{"formula": "WTiS2Te2", "sg": "P-6m2", "case": "Se substituting for Te, 1 in 8", "xc": "PBE+D3(BJ)", "remark": "doubtful", "density of states within about 0.4 eV of the Fermi level [states/eV per atom]": 0.508}
{"formula": "LiNbO3-type MgSiO3", "xc": "LDA", "hole mass (harmonic mean over directions) [m_e]": 1.803}
{"formula": "ordered In0.75Ga0.25As", "sg": "P-43m", "case": "neutral Vac_{Ga} defect, 32 atoms per supercell", "xc": "PBE", "remark": "doubtful", "net spin moment of the cell [μB]": 0.272, "largest spin moment on one atom [μB]": 0.013}
{"formula": "TaWMo2P4", "sg": "Pmm2", "case": "As_{P} defect (next to 2 Mo and 4 W), 25% As-doped, at a (001) biaxial strain of -0.8% (ordered structure's axes)", "xc": "PW91", "density of states within about 0.4 eV of the Fermi level [states/eV per atom]": 0.382}
{"formula": "Ti4C3N(11-20) surface", "sg": "R-3m", "case": "slab thickness = 4.6 Å", "xc": "PBE", "work function [eV]": 3.92}
{"formula": "LiGaS2", "case": "slab cut parallel to the (11-20) plane, thickness ≈ 8 Å, indices referred to the ordered cell", "xc": "PBE0@PBE", "electron affinity [eV]": 3.24}
{"formula": "shcherbinaite (V2O5)", "case": "(010) surface, slab thickness = 11.6 Å", "xc": "PET-MAD-S 1.6 (machine-learned potential)", "surface energy [J/m²]": 0.73}
{"formula": "ordered W0.5Mo0.5SSe", "sg": "Cm", "case": "2D sheet, 3 monolayers", "xc": "PBE+D3(BJ)", "computed smallest direct gap [eV]": 1.459, "lab value": "W0.5Mo0.5SSe (alloy, P63/mmc): optical gap = 1.74 eV (nanostructure, UV-Vis absorbance)"}
{"formula": "ordered Hf0.5Zr0.5Si", "case": "slab cut parallel to the (001) plane, thickness ≈ 12 Å, indices referred to the ordered cell, Ti substituted for the outermost Zr", "xc": "PBEsol", "density of states within about 0.2 eV of the Fermi level [states/eV per atom]": 0.612}
{"formula": "karrooite (MgTi2O5)", "sg": "Cmcm", "case": "(001) surface, 5.0 Å film", "xc": "rigid-ion Morse (force field)", "surface energy [J/m²]": 1.44}
{"formula": "ordered In0.2Al0.8As0.8Sb0.2(010) surface", "sg": "Imm2", "case": "slab thickness = 8.2 Å", "xc": "LDA", "mean distance to the nearest neighbour [Å]": 2.466, "distance between the film's outermost nuclei [Å]": 6.927, "shortest distance between two atoms [Å]": 2.410}
{"formula": "ordered HgSe0.5Te0.5(11-20) surface", "sg": "P3m1", "case": "slab thickness = 4.5 Å", "xc": "PET-MAD-S 1.6 (machine-learned potential)", "surface energy [J/m²]": 0.14}
{"formula": "cubic GaP(110) surface", "case": "slab thickness = 15.6 Å", "xc": "PBE0@PBE", "electron affinity [eV]": 3.60, "lab value": "electron affinity = 3.74 eV ((110) face, photoemission ionisation energy less the band gap)"}
{"formula": "TiNb2MoN4", "sg": "P-6m2", "case": "(11-20) surface, 5.8 Å film", "xc": "r2SCAN", "remark": "doubtful: it includes the strain energy of another functional's geometry", "surface energy [J/m²]": 2.53}
{"formula": "normal spinel Zn2SnO4", "case": "neutral Vac_{O} defect, 28 atoms per supercell", "xc": "r2SCAN", "mean outward shift of the defect site's first shell of neighbours [Å]": 0.045, "largest shift of a host atom [Å]": 0.222}
{"formula": "Sn2SSeTe2", "sg": "P3m1", "case": "Bi substituting for Te (site 2 of 2), 12.5% Bi", "xc": "LDA", "density of states within about 0.4 eV of the Fermi level [states/eV per atom]": 0.428}